Calculated properties

Measurements on unstrained CoGa (Pm-3m) find a volume of 11.98 Å³/atom (diffraction).
Q: What does PET-MAD-S 1.6 (machine-learned potential) give for B2 CoGa (space group Pm-3m) (-1.5% (001) biaxial strain)?
A: The volume is 11 Å³/atom.

Q: What does PBE+U give for In2Cr4O9 (space group Pbam)?
A: The largest spin moment on one atom is 2.940 μB.

Q: What does DFT (PBEsol) give for Cd2Zn2S3Se (space group P3m1)?
A: The elastic constant C33 is 122.5 GPa, the elastic constant C44 is 18.74 GPa, the Poisson's ratio (Hill average) is 0.345, the longitudinal speed of sound in a polycrystal is 4.385 km/s, the transverse speed of sound in a polycrystal is 2.132 km/s and the elastic Debye temperature is 251.9 K.

Measurements on LaAg2In (Fm-3m) find a volume of 22.90 Å³/atom (diffraction).
Task: estimate the DFT (r2SCAN) result for LaAg2In (space group Fm-3m).
Answer: volume 23 Å³/atom

In experiments on K2Si2O5 (phase not stated), the formation enthalpy is -574.7 kcal/mol (single crystal, 298 K).
Q: What does MACE-MPA-0 (machine-learned potential) give for K2Si2O5 (space group I41/a)?
A: The formation energy is -2.7 eV/atom.

Q: What does HSEsol give for Pb3HfTi2O9 (space group P-3m1) (-3% biaxial strain in the (10-10) plane)?
A: The calculated band gap is 3.1 eV.

Task: estimate the rigid-ion Morse (force field) result for MgZrO3 (space group Amm2) (remark: doubtful: it relaxed to a cell whose proportions differ from the given one's by over 8%).
Answer: lowest optical phonon at the zone centre (negative if imaginary) -169.5 cm⁻¹

Q: What does DFT (PBEsol) give for a sheet of BiSbSeTe2?
A: The calculated smallest direct gap is 1.016 eV.

Q: What does DFT (PBE) give for YNbO4 (space group I-4m2) (remark: doubtful)?
A: The mean electron effective mass is 0.47 m_e.

Q: What does PET-OMat-S (machine-learned potential) give for Ac3In (space group P63/mmc)?
A: The formation energy is -0.2 eV/atom.

Q: What does PET-OMAD-S+D3(BJ) (machine-learned potential) give for In2Al2As2SbP (space group Pm) (+2% biaxial strain in the (100) plane, other dimensions held)?
A: The energy relative to the unstrained cell is 8.469 meV/atom and the mean in-plane stress, positive in tension is 2.555 GPa.

Experimentally, BaTiO3 (P4mm) has a = 4.01 Å and a density of 6.02 g/cm³ (300 K).
Task: estimate the DFT (PBEsol) result for tetragonal BaTiO3.
Answer: lattice constant a 3.959 Å, lattice constant c 4.037 Å, density 6.119 g/cm³, mean distance to the nearest neighbour 2.089 Å and shortest distance from Ti to its first shell of neighbours 1.850 Å

Q: What does DFT (r2SCAN) give for LiBaNiF6 (space group P-31c)?
A: The largest spin moment on one atom is 1.010 μB.

Q: What does HSE06@PBE give for ordered AlTa0.5Nb0.5O4 (space group Cm) ((010) plane strained biaxially by +2.4%, remaining dimensions unchanged)?
A: The calculated band gap is 5.7 eV.

Q: What does DFT (PBE) give for SnAl2 (space group Immm)?
A: The longest distance from Al to its first shell of neighbours is 3.219 Å.

Q: What does MS2 give for IrNiSi2 (space group Pmn21) (under +0.75% shear between [100] and [001])?
A: The density of states within about 0.2 eV of the Fermi level is 0.160 states/eV per atom.